Computed values

formula; space group; experimental value; theory; remark; result
Ti4Co3Ni9; P63/mmc; -; r²SCAN; -; "largest atomic moment 1.33 μB; magnetisation 0.19 T; size of the spin polarisation at Fermi level 50 %; lead of parallel spins over the best other order 39 meV per magnetic atom"
Cr5SBr8; C2/m; -; r²SCAN; -; "largest atomic moment 3.53 μB; magnetisation 0.00 T; lead of parallel spins over the best other order -43 meV per magnetic atom"
chromium cobalt germanide (CrCoGe); No. 194; -; GGA-PBE; -; "largest atomic moment 2.39 μB; magnetisation 0.00 T; size of the spin polarisation at Fermi level 0.0 %; lead of parallel spins over the best other order -142 meV per magnetic atom"
titanium vanadium oxide (Ti4VO5); No. 12; -; r²SCAN; -; "largest atomic moment 1.31 μB; size of the spin polarisation at Fermi level 0.0 %"
manganese iron germanide (Mn2FeGe); No. 139; -; r²SCAN; -; "largest atomic moment 3.21 μB; magnetisation 0.00 T; size of the spin polarisation at Fermi level 0.0 %; lead of parallel spins over the best other order -6 meV per magnetic atom"
SrRhF7; P-1; -; r²SCAN; the magnetic order is undecided; "largest atomic moment 0.97 μB; magnetisation 0.17 T; lead of parallel spins over the best other order 0.0 meV per magnetic atom"
iron germanide (Fe3Ge); No. 225; "saturation moment per atom = 1.323 μB (saturation magnetisation); Fe3Ge (Pm-3m): ordered moment = 2.2 μB (for Fe, magnetization and Mossbauer spectroscopy)"; r²SCAN; -; "largest atomic moment 2.71 μB; magnetisation 1.76 T; size of the spin polarisation at Fermi level 47 %; lead of parallel spins over the best other order 96 meV per magnetic atom"
Sr2NiTeO6; No. 87; -; r2SCAN+U; -; "largest atomic moment 1.71 μB; magnetisation 0.00 T; lead of parallel spins over the best other order -21 meV per magnetic atom"